Calculated properties

When unstrained CuGaO2 (R-3m) is measured, the volume is 11.32 Å³/atom (diffraction). 2H-CuGaO2 (+1.6% biaxial strain in the (0001) plane) was studied in MACE-MPA-0+D3(BJ) (machine-learned potential), where its volume equals 11 Å³ per atom. defect chalcopyrite ZnGa2S4 (+0.5% uniaxial strain along [100]) was studied in DFT-PBEsol, where its volume equals 20 Å³ per atom. Within PET-MAD-S 1.6 (machine-learned potential), YScInN3 (C2/m) (at 16 GPa) is found to have a volume of 12 Å³ per atom. Pb4SnSeTe4 (R3m) was studied in revTPSS, where its volume equals 33 Å³ per atom. Within DFT-PBEsol, Cs2Tl2BrCl5 (I4mm) (-3.6% uniaxial strain along [100]) is found to have a volume of 34 Å³ per atom. Within rev-vdW-DF2, MnPtS4 (P2/m) is found to have a volume of 18 Å³ per atom. ordered CdSe0.5Te0.5 (P4/mmm) (at 1.5 GPa) was studied in SevenNet-l3i5 (machine-learned potential), where its volume equals 26 Å³ per atom. Within DFT-PBE, PtMgSe2 (C2/m) is found to have a volume of 22 Å³ per atom.